Calculated properties

When YNiSnH [Pnma] is calculated with DFT-PBE, the total magnetic moment per atom is 0.00 Bohr magnetons per atom.

When AcMg3N3 [P63/mmc] is calculated with DFT-HSE06, the calculated bandgap is 2.19 eV.

We ran DFT-HSE06 on rhombohedral NaCu₂InI₆ [R3, rhombohedral] and found that its calculated smallest direct gap is 2.00 eV.

When NbMnRu2 [Fm-3m] is calculated with DFT-PBE, the calculated bandgap is 0.00 eV.

When ThSi [Pnma] is calculated with DFT-r2SCAN, the compression modulus is 99 GPa.

We ran DFT-r2SCAN on tetragonal GdNb₂Mo₂H₅ [I4/mmm, tetragonal] and found that its compression modulus is 161 GPa.

When Li2Cr2Si2O11 [R3] is calculated with DFT-r2SCAN, the average volume per atom is 14.3 Å³/atom.

In experiments on HfRh (Pm-3m), the volume is 16.80 Å³/atom (diffraction). We ran DFT-PBE on orthorhombic HfRh [Cmcm, orthorhombic] and found that its average volume per atom is 17.9 Å³/atom.

When monoclinic MgFeOCl₃ [P2₁/m, monoclinic] is calculated with r²SCAN+U+rVV10, the formation enthalpy is -1.74 eV per atom.

When hexagonal RhAl₃ [P6₃/mmc, hexagonal] is calculated with DFT-r2SCAN, the formation enthalpy is -0.69 eV per atom.

We ran DFT-r2SCAN on tetragonal EuRh₂P₂ [I4/mmm, tetragonal] and found that its highest magnetic moment on any atom is 6.83 Bohr magnetons, its μ_0M is 0.00 T, its spin polarization ratio at the Fermi energy (absolute value) is 0.0 % and its lowest energy among non-FM spin configurations, referenced to FM is -25 meV per magnetic atom.

When ScFe2Si2 (Pbcm) is measured, the volume is 13.44 Å³/atom (diffraction). We ran DFT-r2SCAN on tetragonal ScFe₂Si₂ [I4/mmm, tetragonal] (treated as non-magnetic) and found that its average volume per atom is 13.7 Å³/atom.

We ran DFT-HSE06 on rhombohedral KCN [R3m, rhombohedral] and found that its calculated smallest direct gap is 7.25 eV.

When monoclinic NaAgMnCl₄ [P2/m, monoclinic] is calculated with r²SCAN+U+rVV10, the calculated smallest direct gap is 3.63 eV.

We ran DFT-PBE on tetragonal Be₅Al₃B₄ [P-4m2, tetragonal] and found that its total magnetic moment per atom is 0.00 Bohr magnetons per atom.

When tetragonal LaOsIrSi₂ [I-4m2, tetragonal] is calculated with DFT-PBE, the calculated bandgap is 0.00 eV.